First-principles data

| crystal | symmetry | functional | result | experiment |
|---|---|---|---|---|
| barium zinc fluoride BaZnF4 | Cmc21 | HSE06+D3 | lattice constant a 4.174 Å; lattice constant b 14.529 Å; lattice constant c 5.829 Å | a = 4.204, b = 14.573, c = 5.848 Å (290 K, diffraction, on the paper's own axes) |
| indium chloride InCl3 | C2/m | r²SCAN+rVV10 | volume 26 Å³/atom | - |